First-principles data

glaserite-type Cs3NaMo2O8, point defect He_i[0], 28-atom cell, chemical potentials of the pure elements / SOGGA11 (remark: doubtful: it includes the strain energy of another functional's geometry) / energy of formation 0.9 eV
Ti3V2C5, slab cut parallel to the (010) plane, thickness: approx. 8 Å / DFT (PBEsol) / DOS near EF (about ±0.2 eV) 0.267 states/eV per atom
AlSn4 [Ccce] / DFT (PBEsol) (remark: doubtful) / DOS near EF (about ±0.2 eV) 0.495 states/eV per atom
PdSeI2 [P-1, #2], (110) surface plane, 10.7 Å slab / hybrid DFT (HSE06) / calculated direct band gap 1.519 eV
Fe5Al4Si [P4/mmm, #123], (110) surface plane, 8.0 Å slab / BLYP / magnetization M 0.6 μB/atom
BaPbHgO2Br2 [Cm], (010) surface, 8.2 Å film / hybrid DFT (HSE06) / calculated direct band gap 3.945 eV
Ca5RhPd4 [P4/mmm, #123], (110) surface plane, 9.9 Å slab / r2SCAN+SOC / calculated VBM–CBM gap 0.0 eV
akimotoite (MgSiO3), point defect Hf_Mg, 1 of 14 replaced / DD-r2SCANH / calculated widest DOS gap near the Fermi level EF 6.777 eV / calculated energy of the lowest unoccupied state relative to the highest occupied state 3.046 eV / total spin moment ms of the cell 2 μB; vs measured: undoped MgSiO3 (enstatite, Pbca): band gap 8.8 eV (300 K, normal-incidence specular reflectance)
CaPdIn2 [Cmcm, #63] / DFT (PBEsol) / incompressibility 69 GPa
1T-PdSe2 [P-3m1, #164], 2D form, layer count 4 / HSEsol / calculated VBM–CBM gap 0.0 eV; vs measured: PdSe2 (puckered pentagonal layered, Pbca): band gap 0.77 eV (few layers, film, 8 layers, 300 K, optical absorption)
PuI3 [Cmcm, #63] / r2SCAN+D3(BJ) / atomic volume 38 Å³ per atom
ZnIn2 [Fm-3m, #225] / optPBE-vdW (remark: doubtful) / DOS near EF (about ±0.4 eV) 0.328 states/eV per atom
Ca5Ir3O12 [P-62m, #189], point defect Co_Ir, 1 of 6 replaced / DFT (r2SCAN) (remark: doubtful: the cells may be in different spin or electronic states, so their differences needn't come from the stated change) / substitution energy -1.3 eV
WPt2Ni2 [C2/m], (001) surface, 8.6 Å film / DFT (r2SCAN) / average nearest-neighbor distance 2.559 Å / vertical distance between the film's topmost and bottommost nuclei 7.487 Å / shortest interatomic distance 2.552 Å
Sc2TaNbO8 [C2, #5] / hybrid DFT (HSE06) / unit cell dimension a 6.768 Å / length of lattice vector b 10.60 Å / c 4.923 Å
CaPuO4 [R-3m], neutral Ca-on-Pu antisite, 24-atom cell / OFR2 / total spin moment ms of the cell 2.995 μB / maximum local spin moment 1.173 μB
La2RuSi [R3m, #160], (11-20) surface plane, 4.2 Å slab / DFT (r2SCAN) / calculated VBM–CBM gap 0.0 eV
TaVO5 [P4/n], (100) surface, 6.8 Å film / hybrid DFT (HSE06) / IP 8.6 eV
Mg3CdSn2O8 [C2/m, #12], point defect V_O[0] (next to 1 Cd, 1 Mg and 2 Sn), cell size N_atoms = 28 / hybrid DFT (HSE06) / calculated widest DOS gap near the Fermi level EF 1.925 eV / calculated energy of the lowest unoccupied state relative to the highest occupied state 1.925 eV
La2AgCu3Al4 [P-4m2, #115], point defect Pt_Ag, 1 of 4 replaced / DFT (r2SCAN) / substitution energy -2.0 eV
UFe2P2 [P4/nmm, #129], point defect Mn_Fe (4-fold site), dopant: Mn, 25% / hybrid DFT (HSE06) (remark: doubtful: a missing or small moment may come from starting with too little spin, or none) / total spin moment ms of the cell 0.001 μB / maximum local spin moment 0.012 μB
pyrite-type GeN2, (110) surface plane, 5.0 Å slab / DFT (PBEsol) / workfunction 5.1 eV
W2TiMoTe8 [P1], Al substituting for Mo, 1 in 4 / hybrid DFT (HSE06) (remark: doubtful: it includes the strain energy of another functional's geometry) / substitution energy 0.8 eV
Ta8Pt [I4/mmm, #139] / DFT (PBEsol) (remark: without LO-TO splitting) / highest-frequency Γ mode without LO–TO splitting 184 cm⁻¹